HSE06 run on tetragonal PbTiO3 finished: atomic volume = 13.6 Å3/atom [experiment: volume 12.66 Å³/atom (90 K, diffraction)]